Crystal	Space group	System	observed	Functional	Atomic volume [Å^3/atom]
CsCl-type PbS	-	at 1.5 gigapascals	PbS (Fm-3m) at ambient pressure: volume 25.86 Å³/atom (120 K, diffraction)	DFT-PBEsol	22
rhombohedral KRhS2	R3m	-	-	DFT-PBEsol	20
chalcopyrite MgSiP2	-	-	volume 20.65 Å³/atom (diffraction)	GAM	21
Pt5SSe8Te	P3m1	-	-	r2SCAN+D3(BJ)	21
Ru6Cd5P	Immm	-	-	DFT-PBEsol	16
tetragonal Hf2RhHg3	P4mm	-	-	PET-MAD-S 1.6 (machine-learned potential)	20
YRh2B2C	I4/mmm	-	-	optB88-vdW	12
monoclinic Mg3Y4Fe2	P2/m	-	-	MACE-MPA-0 (machine-learned potential)	25